Calculated properties

zinc-blende ZnSe / r²SCANh / G_iso 30.5 GPa / aggregate Young's modulus 79.2 GPa / polycrystalline Poisson's ratio ν 0.300 / elastic stiffness constant C11 91.2 GPa / elastic stiffness constant C12 53.3 GPa / elastic stiffness constant C13 53.3 GPa [lab value: shear modulus 29 GPa (polycrystal, 298 K), Young's modulus 75.4 GPa (polycrystal, ultrasonic pulse-echo overlap), Poisson's ratio 0.29, C11 80.96 GPa (cubic, single crystal, 298 K, constant E), C12 48.8 GPa (298 K)]
LiIO3 (P63) / HSEsol / calculated VBM–CBM gap 5.1 eV [lab value: band gap 4.0 eV (298 K)]